First-principles data

Formula; Symmetry; Case; Method; Result; lab value
Sr2OsH6; Fm-3m; -; DFT (PBEsol); "a 7.545 Å; density ρ 5.745 g/cm^3; average nearest-neighbor distance ⟨d_NN⟩ 1.936 Å; mean bond length at the Sr site for 12-fold coordination 2.672 Å"; -
trigonal ordered InTe0.25Se0.25S0.5; P3m1; ε_biaxial = -1.5%, strain plane (0001) in the ordered-cell basis; PBE+D3(BJ); "a 3.976 Å; lattice constant c 16.73 Å"; -
GeCrTe3; R-3; -; PBE+D3(BJ); "a 6.819 Å; lattice constant c 19.74 Å; density ρ 6.359 g/cm^3; average nearest-neighbor distance ⟨d_NN⟩ 2.590 Å; mean interlayer spacing ⟨d⟩ 6.580 Å"; a = 6.826, c = 20.531 Å (layered rhombohedral, hexagonal setting, powder XRD), density 6.091 g/cm³ (trigonal, 293 K, calculated from X-ray cell)
vacancy-ordered double perovskite Cs2GeCl6; Fm-3m; aluminum incorporated on the germanium sublattice, sublattice concentration 1/4; DFT (PBE); "a 10.57 Å; mean distance between the dopant and its 6 nearest neighbours 2.337 Å; relative change in volume per atom -0.214 %"; -